{"formula": "HfWS4", "sg": "No. 187", "case": "phosphorus substituting for sulfur (next to 3 Hf), dopant: P, 25%", "xc": "LDA", "electronic DOS in a window of about ±0.4 eV centered on the Fermi energy [states/eV per atom]": 0.259}
{"formula": "Ti2SiGe", "sg": "P-6m2", "case": "(11-20) surface, 3.5 Å film", "xc": "PBEsol", "remark": "doubtful", "electronic DOS in a window of about ±0.2 eV centered on the Fermi energy [states/eV per atom]": 0.465}
{"formula": "LiIO3", "sg": "P63", "expt.": "volume = 13.44 Å³/atom (diffraction)", "xc": "PBEsol", "V/N [Å^3/atom]": 13}
{"formula": "ordered Hf0.25Zr0.75O2", "sg": "No. 25", "case": "niobium substituting for zirconium (site 2 of 2), 1 out of 6", "xc": "optB88-vdW", "net spin magnetisation per cell [μB]": 0.999, "largest local spin magnetic moment μ_spin [μB]": 0.796}
{"formula": "CdHg3Se4", "sg": "P-43m", "xc": "r²SCAN", "calculated bandgap [eV]": 0.0}
{"formula": "TiN (titanium(III) nitride)", "sg": "No. 139", "case": "neutral vacant nitrogen site, N-rich chemical potentials, 32 atoms per supercell, biaxial ε∥ = -4.5% in (001)", "xc": "PBEsol", "remark": "doubtful: it includes the strain energy of another functional's geometry", "defect formation enthalpy ΔHf [eV]": 2.4}
{"formula": "β-Li3PO4", "sg": "Pmn21", "case": "N substituting for O (site 2 of 3), 1 in 16", "expt.": "undoped Li3PO4 (Pnma): optical gap = 8.16 eV (single crystal, 293 K, optical absorption edge at K = 100 cm-1)", "xc": "HSE06@PBE", "calculated maximum gap around the Fermi energy [eV]": 4.062, "calculated occupied-unoccupied gap [eV]": 2.581, "net spin magnetisation per cell [μB]": 1, "largest local spin magnetic moment μ_spin [μB]": 0.274}
{"formula": "NaBeAs", "sg": "P63/mmc", "expt.": "a = 3.82, c = 8.948 Å (Ni2In type, X-ray diffraction), density = 3.16 g/cm³ (Ni2In type, directly measured density)", "xc": "r²SCAN", "unit cell dimension a [Å]": 3.821, "lattice constant c [Å]": 8.900, "ρ_calc [g cm⁻³]": 3.155, "⟨dNN⟩ [Å]": 2.515, "shortest interatomic distance d_min [Å]": 2.206}
{"formula": "In2SeS", "sg": "C2/m", "case": "sheet, 1 layer", "xc": "PBE+D3(BJ)", "⟨dNN⟩ [Å]": 2.592, "thickness between the outermost atoms [Å]": 3.612, "unit cell dimension a [Å]": 3.980, "cell parameter along the b axis [Å]": 11.05}
{"formula": "MnPd2Li", "sg": "Fm-3m", "case": "(110) surface, 6.4 Å film", "xc": "PBEsol", "remark": "doubtful", "electronic DOS in a window of about ±0.2 eV centered on the Fermi energy [states/eV per atom]": 0.376}
{"formula": "ordered In0.75Ga0.25Sb", "sg": "No. 215", "case": "hafnium substituting for gallium, 1 out of 4", "xc": "PW91", "remark": "doubtful", "net spin magnetisation per cell [μB]": 0.926}
{"formula": "Li2NaKSe2", "sg": "No. 99", "xc": "PBE", "unit cell dimension a [Å]": 4.370, "lattice constant c [Å]": 7.224}
{"formula": "Mo2W3Nb2", "sg": "No. 12", "case": "(1 0 0) face, 4.9 Å thin film", "xc": "PBEsol", "remark": "doubtful: it includes the strain energy of another functional's geometry", "γ_surf [J/m²]": 3.4}
{"formula": "Ga2TeSe", "sg": "R3m", "case": "sheet, 3 layers", "xc": "PBE+D3", "remark": "doubtful", "ionisation energy [eV]": 4.3}
{"formula": "WGeSi", "sg": "No. 63", "xc": "PBE", "Debye temperature ΘD from the average sound velocity [K]": 516.1}
{"formula": "CuBe3O4", "sg": "No. 38", "case": "nitrogen substituting for oxygen (next to 4 Be), 1 out of 16", "xc": "SevenNet-0 (machine-learned potential)", "ΔE_sub [eV]": 4.8}
{"formula": "TiSSe", "sg": "No. 156", "xc": "PBE+D3(BJ)", "electronic DOS in a window of about ±0.4 eV centered on the Fermi energy [states/eV per atom]": 0.276}
{"formula": "ordered GeS0.5Se0.5", "sg": "No. 11", "case": "2D slab, 1-layer slab", "xc": "rev-vdW-DF2", "EA [eV]": 3.5}
{"formula": "AlCuCo", "sg": "No. 107", "case": "(1 1 0) face, 6.0 Å thin film", "xc": "WC", "work function Φ [eV]": 4.7}
{"formula": "SnSi3Ge2N8", "sg": "No. 6", "xc": "PBEsol", "Si2GeN4–Sn2GeN4 mixing energy (P21/m endmembers as reference) [meV per atom]": 64.98}
{"formula": "ordered W0.5Mo0.5O3", "sg": "No. 6", "case": "2D slab, 2-layer", "xc": "HSE06@PBE", "calculated bandgap [eV]": 2.2}
{"formula": "CrTi2N3", "sg": "No. 71", "case": "(0 1 0) face, 4.2 Å thin film", "xc": "PW91", "remark": "doubtful: it includes the strain energy of another functional's geometry", "γ_surf [J/m²]": 1.2}
{"formula": "Na3HF2", "sg": "No. 12", "case": "(1 0 0) face, 10.0 Å thin film", "xc": "PBEsol", "calculated bandgap [eV]": 3.6}
{"formula": "Pd2SrAs2", "sg": "No. 139", "case": "(1 0 0) face, 6.5 Å thin film", "xc": "PBEsol", "work function Φ [eV]": 3.9}